DFT results

Crystal & Space group & System & lab value & Method & Remark & Maximum zone-center phonon frequency (no LO-TO splitting) [cm-1] \\
\hline
hcp Zr & - & - & - & PET-OMAD-S (machine-learned potential) & without LO-TO splitting & 161 \\
tetragonal WSi2 & I4/mmm & -2% uniaxial strain along [100] & WSi2 (I4/mmm): highest zone-centre phonon = 450 cm⁻¹ (film, Raman scattering) & GGA-PBEsol & without LO-TO splitting & 449 \\
In2AlGaN3As & Cm & - & - & r²SCAN & without LO-TO splitting & 652 \\
alpha-CsCl & Pm$\bar{3}$m & biaxially strained by +1.5% in the (001) plane & CsCl (Pm-3m): highest zone-centre phonon = 101 cm⁻¹ (film, far-infrared transmission) & revPBE & without LO-TO splitting & 64 \\